Calculated properties

We ran PBEsol on HSE06 bands + SOC on cubic boron monoarsenide [F-43m, #216] (-1.2% biaxial strain parallel to (110)) and found that its isotropic average of the electron mobility at room temperature is 1466 cm2/V·s, its directionally averaged electron mobility in the plane of the applied strain at room temperature is 1005 cm2/V·s, its out-of-plane electron mobility at room temperature under in-plane strain is 2386 cm2/V·s, its Tr(μh)/3 at room temperature is 3611 cm2/V·s, its average μh in the strain plane at room temperature is 4400 cm2/V·s and its p-type carrier mobility at room temperature, perpendicular to the plane of applied strain is 2031 cm2/V·s.
When tetragonal ordered In0.5Ga0.5N [P-4m2, #115] (+1.2% [001] uniaxial strain) is calculated with PBEsol on HSE06 bands + SOC, the isotropic average of the electron mobility at room temperature is 2853 cm2/V·s, the electron mobility along the stress direction at room temperature is 2655 cm2/V·s, the average μe perpendicular to the stress direction at room temperature is 2952 cm2/V·s, the Tr(μh)/3 at room temperature is 124.5 cm2/V·s, the hole mobility along the stress direction at room temperature is 108.7 cm2/V·s and the mean transverse hole mobility μh (⊥ loading axis, T = 300 K) is 132.3 cm2/V·s.
When zinc monoxide (-1% biaxial strain parallel to (0001)) is calculated with PBEsol on HSE06 bands + SOC, the isotropic average of the electron mobility at room temperature is 311.3 cm2/V·s, the directionally averaged electron mobility in the plane of the applied strain at room temperature is 327.4 cm2/V·s and the out-of-plane electron mobility at room temperature under in-plane strain is 279.1 cm2/V·s. In experiments on unstrained ZnO (adamantine, P63mc), the electron mobility is 200 cm²/(V s) (300 K, Hall mobility).
When rhombohedral ordered Ga0.5Al0.5N [R3m, #160] is calculated with PBEsol on HSE06 bands + SOC, the isotropic average of the electron mobility at room temperature is 1311 cm2/V·s, the μe,ab (300 K) is 1299 cm2/V·s, the electron mobility along the c axis at room temperature is 1335 cm2/V·s, the Tr(μh)/3 at room temperature is 60.50 cm2/V·s, the hole mobility in the ab plane at room temperature is 82.89 cm2/V·s and the out-of-plane (c-axis) hole mobility at room temperature is 15.71 cm2/V·s. Experimentally, Ga0.5Al0.5N (alloy, P63mc) has an electron mobility of 74 cm²/(V s) (film, 4.4e+18 carriers per cm³, n-type, Si-In co-doped) and an electron mobility of 33.6 cm²/(V s) (film, doped, 1.4e+18 carriers per cm³, 295 K, Hall mobility, van der Pauw Hall effect). Experimentally, Ga0.5Al0.5N (alloy, wurtzite, P63mc) has a hole mobility of 2.7 cm²/(V s) (film, 2.2e+17 carriers per cm³, p-type, Mg-doped, on AlN/sapphire template).